{"compound": "orthorhombic CrUB₄", "space_group": "Pbam", "method": "r²SCAN", "largest atomic moment [μB]": 1.37, "magnetisation [T]": 0.00, "size of the spin polarisation at Fermi level [%]": 0.0, "lead of parallel spins over the best other order [meV per magnetic atom]": -40}
{"compound": "tetragonal Fe₂LiN₂", "space_group": "P4̄m2", "method": "r²SCAN", "largest atomic moment [μB]": 3.30, "magnetisation [T]": 0.00}
{"compound": "tetragonal ordered Cs₀.₅K₀.₅FeO₂", "space_group": "I4̄", "method": "r²SCAN", "largest atomic moment [μB]": 3.49, "magnetisation [T]": 0.00, "lead of parallel spins over the best other order [meV per magnetic atom]": -468}
{"compound": "triclinic TiSiSe₃", "space_group": "P1̄", "method": "r2SCAN+rVV10", "largest atomic moment [μB]": 0.73, "magnetisation [T]": 0.00, "lead of parallel spins over the best other order [meV per magnetic atom]": -30}
{"compound": "hexagonal PdNpAs", "space_group": "P6₃/mmc", "method": "r²SCAN", "largest atomic moment [μB]": 3.81, "magnetisation [T]": 0.74, "size of the spin polarisation at Fermi level [%]": 81, "lead of parallel spins over the best other order [meV per magnetic atom]": 6}
{"compound": "monoclinic Bi₂GdO₄F", "space_group": "P2/m", "method": "r²SCAN", "largest atomic moment [μB]": 6.89, "magnetisation [T]": 0.00, "lead of parallel spins over the best other order [meV per magnetic atom]": -1}
{"compound": "Li2TiV2O5", "space_group": "C2/m", "method": "r²SCAN", "largest atomic moment [μB]": 1.87, "magnetisation [T]": 0.00, "lead of parallel spins over the best other order [meV per magnetic atom]": -265}
{"compound": "orthorhombic Sn₃FeMn₂", "space_group": "Cmmm", "method": "PBE", "largest atomic moment [μB]": 2.33, "magnetisation [T]": 0.63, "size of the spin polarisation at Fermi level [%]": 46, "lead of parallel spins over the best other order [meV per magnetic atom]": 5}
{"compound": "cubic Ni₆Mn₈Si₃", "space_group": "Pm3̄m", "method": "r²SCAN", "largest atomic moment [μB]": 3.51, "magnetisation [T]": 0.00, "size of the spin polarisation at Fermi level [%]": 0.0, "lead of parallel spins over the best other order [meV per magnetic atom]": -75}
{"compound": "tetragonal FeMnAsO₆", "space_group": "P4̄2₁m", "method": "r²SCAN", "largest atomic moment [μB]": 3.83, "magnetisation [T]": 0.00, "lead of parallel spins over the best other order [meV per magnetic atom]": -82}
{"compound": "tetragonal BiMnThN", "space_group": "P4/nmm", "method": "r2SCAN+rVV10", "largest atomic moment [μB]": 4.13, "magnetisation [T]": 0.00, "lead of parallel spins over the best other order [meV per magnetic atom]": -313.3}
{"compound": "monoclinic AlFe₄LiO₈", "space_group": "C2/m", "method": "r²SCAN", "largest atomic moment [μB]": 3.79, "magnetisation [T]": 0.00, "lead of parallel spins over the best other order [meV per magnetic atom]": -324, "observed": "Li(Fe0.8Al0.2)5O8 (alloy): saturation moment per atom = 0.0886 μB (absolute saturation, 0 K)"}
{"compound": "ZrPb8S", "space_group": "P3m1", "method": "r²SCAN", "largest atomic moment [μB]": 0.16, "magnetisation [T]": 0.01, "size of the spin polarisation at Fermi level [%]": 0.0, "lead of parallel spins over the best other order [meV per magnetic atom]": 16}
{"compound": "orthorhombic Hf₂EuSrO₆", "space_group": "Cmmm", "method": "r²SCAN", "remark": "the magnetic order is undecided", "largest atomic moment [μB]": 6.79, "magnetisation [T]": 0.00, "lead of parallel spins over the best other order [meV per magnetic atom]": -1}
{"compound": "monoclinic HfCeF₇", "space_group": "P2₁", "method": "r²SCAN", "remark": "the magnetic order is undecided", "largest atomic moment [μB]": 0.94, "magnetisation [T]": 0.08, "lead of parallel spins over the best other order [meV per magnetic atom]": 0.0}
{"compound": "cubic Al₄GdLa", "space_group": "F4̄3m", "method": "r²SCAN", "largest atomic moment [μB]": 7.33, "magnetisation [T]": 0.70, "size of the spin polarisation at Fermi level [%]": 32, "lead of parallel spins over the best other order [meV per magnetic atom]": 18}
{"compound": "triclinic NiSO₃·5H₂O", "space_group": "P1", "method": "r2SCAN+rVV10", "remark": "the magnetic order is undecided", "largest atomic moment [μB]": 1.70, "magnetisation [T]": 0.14, "lead of parallel spins over the best other order [meV per magnetic atom]": 0.0}
{"compound": "triclinic CmWO₃N", "space_group": "P1", "method": "r2SCAN+rVV10", "largest atomic moment [μB]": 6.44, "magnetisation [T]": 0.00, "lead of parallel spins over the best other order [meV per magnetic atom]": -8}
{"compound": "hexagonal Fe₃Ta₂Si", "space_group": "P6₃/mmc", "method": "r²SCAN", "largest atomic moment [μB]": 2.13, "magnetisation [T]": 0.00, "size of the spin polarisation at Fermi level [%]": 0.0, "lead of parallel spins over the best other order [meV per magnetic atom]": -17}
{"compound": "tetragonal manganese sulfide (MnS)", "space_group": "P4/nmm", "method": "r²SCAN", "largest atomic moment [μB]": 3.99, "magnetisation [T]": 0.00, "lead of parallel spins over the best other order [meV per magnetic atom]": -373.7, "observed": "MnS (α, Fm-3m): ordered moment = 5 μB (for Mn, low temperature, neutron diffraction)"}
{"compound": "calcite-type manganese carbonate", "method": "r2SCAN+U", "largest atomic moment [μB]": 4.31, "magnetisation [T]": 0.00, "lead of parallel spins over the best other order [meV per magnetic atom]": -11, "observed": "ordered moment = 5 μB (calcite, for Mn)"}
{"compound": "MnFeCoGe", "space_group": "F-43m", "method": "PBE", "largest atomic moment [μB]": 2.65, "magnetisation [T]": 1.01, "size of the spin polarisation at Fermi level [%]": 90, "lead of parallel spins over the best other order [meV per magnetic atom]": 57, "observed": "saturation moment per atom = 1.05 μB (polycrystal, 3 K, vibrating sample magnetometry)"}
{"compound": "CsFeS2", "space_group": "I-4m2", "method": "PBE", "largest atomic moment [μB]": 3.03, "magnetisation [T]": 0.00, "lead of parallel spins over the best other order [meV per magnetic atom]": -517}
{"compound": "spinel Sc₂MnS₄", "method": "r²SCAN", "largest atomic moment [μB]": 4.22, "magnetisation [T]": 0.00, "lead of parallel spins over the best other order [meV per magnetic atom]": -6, "observed": "ordered moment = 5.27 μB (cubic spinel, single crystal, for Mn, 1.38 K, single-crystal neutron diffraction refinement)"}